Calculated properties

crystal  space group  case  functional  result  observed
SrNiSi2O6  I4/m  -  r2SCAN+U  calculated direct band gap 2.40 eV  -
B82-AlZr₂  P6₃/mmc, hexagonal  -  r²SCAN  rigidity modulus 59 GPa; elastic modulus 149 GPa  -
InMn₃O₅  R3m, rhombohedral  -  r2SCAN+U  atomic volume 12.5 Å³ per atom  -
WLaBaLiO₆  R3, rhombohedral  -  r²SCAN  calculated direct band gap 3.62 eV; calculated band gap with SOC 3.55 eV  -
Tl2MnO3  C2/c  -  r2SCAN+U  atomic volume 16.6 Å³ per atom  -
MnRb₂Br₆  Fm3̄m, cubic  -  r2SCAN+rVV10  largest atom-resolved magnetic moment 3.17 Bohr magnetons; spontaneous magnetization 0.00 T; energy change from FM to the most stable non-FM ordering -6 meV per magnetic atom  -
Ag2AcBS4  I-42m  -  a fit to the RPA's screening (on r2SCAN's bands)  screening parameter 1.34 Å⁻¹  -
InCuCs₂Cl₆  Fm3̄m, cubic  -  r2SCAN+rVV10  atomic volume 26.1 Å³ per atom  -
GaLa₂Ca₂Br₅  C2/m, monoclinic  -  rev-vdW-DF2  density 4.18 g/cc; decomposition energy ΔEd (compound minus competing phases) 85 meV per atom; DOS(EF) 0.07 per eV per atom  -
K₅HCl₄  I4/m, tetragonal  -  r2SCAN+rVV10  E_f -1.88 eV/atom  -
Au₂GdLiP₂  P3̄m1, trigonal  -  r²SCAN  density 9.30 g/cc; cohesive energy 4.02 eV/atom; DOS(EF) 0.07 per eV per atom  -
Ni₄YbP₂  P4₂/mnm, tetragonal  -  the Hubbard-I limit (on PBEsol, with multiplets scaled to measurement)  f-ion valence in the Hubbard-I approximation 3; energy to transfer an electron from the valence band to the f shell (Hubbard-I) 0.8 eV  -
LiCuS  P-43m  -  HSE06  atomic volume 14.6 Å³ per atom  -
Hf₃GeO₈  P2, monoclinic  -  GGA-PBE  calculated electronic band gap 3.43 eV  -
MnVSe2  Pnnm  -  r²SCAN  calculated electronic band gap 1.24 eV  -
HfTeSe₂  P2₁/m, monoclinic  -  r2SCAN+rVV10  density 7.62 g/cc; decomposition energy ΔEd (compound minus competing phases) 107 meV per atom; cohesive energy 4.70 eV/atom  -
BeMg₃S₄  P4̄3m, cubic  -  HSE06  calculated electronic band gap 4.63 eV  -
VWC  P3m1  -  r²SCAN  E_f -0.33 eV/atom  -
VFeOF₆  Cmc2₁, orthorhombic  -  r2SCAN+rVV10  E_f -2.74 eV/atom  -
WScBa₂O₆  R3̄m, rhombohedral  -  r2SCAN+U  calculated direct band gap 1.27 eV  -
holmium(III) sulfide (Ho₂S₃)  C2/m, monoclinic  -  r2SCAN+rVV10  atomic volume 24.9 Å³ per atom  -
ZnMgSe₂  I4̄2d, tetragonal  -  r²SCAN  density 4.20 g/cc; decomposition energy ΔEd (compound minus competing phases) 14 meV per atom; cohesive energy 3.21 eV/atom  -
Au₂RbCs  Cmcm, orthorhombic  -  GGA-PBE  atomic volume 53.0 Å³ per atom  -
Al₃Cu₄Ni₂Mn₃  P3̄m1, trigonal  -  r²SCAN  largest atom-resolved magnetic moment 3.70 Bohr magnetons; spontaneous magnetization 0.93 T; magnitude of the spin polarisation P at the Fermi energy 21 %; energy change from FM to the most stable non-FM ordering 40 meV per magnetic atom  -
RhScSi  Pnma, orthorhombic  -  r²SCAN  calculated electronic band gap 0.00 eV  -
sodium tetrachloroberyllate (Na₂BeCl₄)  Cmcm, orthorhombic  -  GGA-PBE  E_f -1.68 eV/atom  Na2BeCl4 (phase not stated): formation enthalpy = -1324.2 kJ/mol (298 K)
BiSrO₂I  P2₁/m, monoclinic  -  r2SCAN+rVV10  E_f -2.03 eV/atom  -
PbReO3  Fd-3m  -  r²SCAN  largest atom-resolved magnetic moment 1.03 Bohr magnetons; spontaneous magnetization 0.00 T; magnitude of the spin polarisation P at the Fermi energy 0.0 %; energy change from FM to the most stable non-FM ordering -19 meV per magnetic atom  -
BaAgCuS2  I-4m2  -  r²SCAN  total magnetic moment per atom 0.00 Bohr magnetons per atom  -
OsYSi  Pnma, orthorhombic  -  r²SCAN  atomic volume 17.9 Å³ per atom  -
Cu₃NaS₃  P6̄m2, hexagonal  non-spin-polarized  r²SCAN  atomic volume 17.1 Å³ per atom  -
Ni₆NbTi  P6₃/mmc, hexagonal  -  r²SCAN  total magnetic moment per atom 0.00 Bohr magnetons per atom  -